DFT results

the reaction cyclo[CH2CH2CHCHCH]* → CpH* + H* on Ru(10-11) was studied in harmonic transition-state theory on optB88-vdW//rev-vdW-DF2 (remark: the same calculation in rev-vdW-DF2 missed its lab check on barriers), where its log10 of the forward rate constant in s⁻¹ (200 °C) equals 12.5, its log10 of the forward rate constant in s⁻¹ (300 °C) equals 12.6, its log10 of the forward rate constant in s⁻¹ (400 °C) equals 12.7 and its log10 of the backward rate constant in s⁻¹ (300 °C, per site at unit coverages) equals 7.1.

anatase-phase TiO₂ in which 2 In and 1 Mo replace Ti atoms in a cell of 8 formula units (lowest arrangement found, stress-free, space group P1, the ideal anatase cell's axes a ≤ b) was studied in DFT (LDA) (remark: not checked against measurements; includes local shifts around the defects), where its mean polar displacement of Ti along a equals 0.011 Å, its mean polar displacement of Ti along b equals 0.013 Å and its mean polar displacement of Ti along c equals 0.012 Å.

Within optB88-vdW//rev-vdW-DF2, C2/IrSi(011), Si-terminated, axes b < a < c (remark: the same calculation in rev-vdW-DF2 missed its lab check) is found to have a formation energy (against CH4(g) and H2(g)) of 4.30 eV.

the gas-phase reaction CoCl2(CO) → CoCl2 + CO was studied in PBE0-D3(BJ) (remark: a ground state's spin is unsure), where its Co-C distance to the leaving ligand in the reactant equals 2.037 Å, its total Wiberg-Mayer bond order to the leaving ligand equals 0.38, its relaxed force constant of the bond that breaks equals 78 N/m, its Bader charge on the leaving ligand in the reactant equals 0.04 e and its electronic dissociation energy to unrelaxed fragments equals 67 kJ/mol.

Within LDA on r2SCAN+rVV10 geometries, a free-standing (10-10) film of 6 cation layers cut from wurtzite (P63mc) ZnO (2×1 cell, with 3 H2O taken up on each face per 34 Å² cell) (remark: not checked against measurements; some molecules are loosely bound and turn easily; sensitive to the arrangement of H) is found to have a magnitude of the difference between its faces' vacuum levels of 0.01 eV.

An O atom (bonded to 1 In, 1 Ga and 1 Zn at 1.80 to 2.13 Å) in amorphous phase of In-Ga-Zn-O with 2:3:1 cation stoichiometry (defect-free, quenched sample 2) was studied in HSE06 on r2SCAN geometries (remark: such values missed their lab check; a learned potential made the glass), where its quadrupole coupling C_Q of ¹⁷O equals 6.25 MHz.

a stack of α-In2Se3 (fourfold side down), α-In2Se3 (fourfold side up) and α-In2Se3 (fourfold side down) (bottom to top) in AbBcA CbAaC BcCaB stacking (sites lettered from the bottom, anions in capitals) was studied in HSE06 on r2SCAN+rVV10 geometries (remark: not checked against measurements), where its share of the conduction band minimum on layer 2 from the bottom equals 47 % and its share of the conduction band minimum on layer 3 from the bottom equals 39 %.

perovskite CaZrO3 ((111) film at -2% biaxial strain, space group P21/c, pseudocubic axes a ≤ b ≤ c) was studied in r2SCAN+rVV10 (remark: this method missed its lab check; r2SCAN+rVV10 missed a lab check of how strain shifts anatase's soft mode), where its soft-mode frequency along a equals 99 cm-1, its soft-mode frequency along b equals 202 cm-1, its soft-mode frequency along c equals 202 cm-1, its soft-mode share of the ionic permittivity along a equals 0.51, its soft-mode share of the ionic permittivity along b equals 0.15 and its soft-mode share of the ionic permittivity along c equals 0.15.

An O atom (neighbours Zn at 1.97 Å (which has 4 O), In at 2.13 Å (5 O), In at 2.22 Å (4 O), In at 2.35 Å (6 O); 2.66 Å from the defect) at an O vacancy (charge 0; the missing O was bonded to 3 In and 1 Ga; nearest metals In at 2.0 Å, In at 2.1 Å, In at 2.3 Å, Ga at 2.6 Å and In at 3.5 Å) in amorphous phase of In-Ga-Zn-O with 5:1:3 cation stoichiometry was studied in HSE06 ΔSCF on r2SCAN geometries (remark: not checked against measurements; a learned potential made the glass; it may ionize in a larger cell), where its core-level O 1s binding-energy shift (relative to its element's mean in the defect-free film) equals -0.15 eV.

Within optB88-vdW//rev-vdW-DF2, the reaction Al(CH3)3* + TaI5* → Al(CH3)3I* + TaI4* on Al-terminated Al3Ta(110) (remark: the same calculation in rev-vdW-DF2 missed its lab check; only an estimate, as no saddle converged; further bonds break past the saddle) is found to have an activation barrier from the separately adsorbed reactants of 0.41 eV.

Within DFT-PBEsol, lanthanum substituted for hafnium in a stack of orthorhombic Hf₀.₅Zr₀.₅O₂ sandwiched between tungsten (001) electrodes (2.4 Å from the electrode's outer plane at interface 1, at a site bonded to 6 O, 7.5×10¹³ per cm²) (remark: one site in one model; includes another atom's leaving its site) is found to have a number of Bader electrons that the electrode gains from the defect of -0.07 and a Bader charge of the La atom of 1.83 e.

In experiments on TaNiB2 (Pnma), a = 6.041, b = 3.104, c = 8.171 Å (diffraction, on the paper's own axes). Within DFT-r2SCAN, TaNiB2 (space group Pnma) (axes b < a < c) is found to have a lattice constant a of 5.992 Å, a lattice constant b of 3.108 Å and a lattice constant c of 8.132 Å.

the reaction Mo(NH3)* → Mo* + NH3* on Mo/N-terminated β-Mo2N(001) was studied in harmonic transition-state theory on optB88-vdW//rev-vdW-DF2 (remark: the same calculation in rev-vdW-DF2 missed its lab check on barriers; the program warned about an electronic state), where its log10 of the backward rate constant in s⁻¹ (300 °C, per site at unit coverages) equals 7.0.

Within DFT-r2SCAN, the Al_Cu-C_i pair in copper (space group No. 225) (108-site supercell, 3.20 Å apart, sharing 3 host neighbours, C beside 6 Cu) is found to have a change in the relaxation volume on pairing of 0.1 Å³, a largest displacement of a host atom of 0.14 Å, a Bader charge of Al of 1.73 e, a shortest Al-Cu distance of 2.51 Å, a displacement of Al off the lattice site of 0.07 Å and a Bader charge of C of -0.94 e.

The hydrogen interstitial (Hᵢ) in gallium phosphide (charge 0, spin 1/2, about C3v symmetry, nucleus: P with 4 Ga at 2.36 to 2.37 Å, 2.37 Å from the atom with the most spin, mean of 3 alike) was studied in DFT-HSE06 (remark: this charge is never the stable one; the isotropic part lacks core polarization), where its principal ³¹P hyperfine value (smallest in size) equals 63.1 MHz, its principal ³¹P hyperfine value (middle in size) equals 65.1 MHz and its principal ³¹P hyperfine value (largest in size) equals 98.2 MHz.

The reaction N-H* + N-SiH3* → (N)2SiH2* + H2 (later ligand exchange; following N-H* + SiH3(NiPr2) → N-SiH3* + HNiPr2; the grafted Si is bonded to one NH of the surface) on β-phase Si₃N₄(0001) with surface group densities of 6.0 nm⁻² (NH₂) and 6.0 nm⁻² (NH) (1.50 nm² cell) was studied in r2SCAN+rVV10, where its Bader charge of the reacting Si atom at the transition state equals 2.98 e.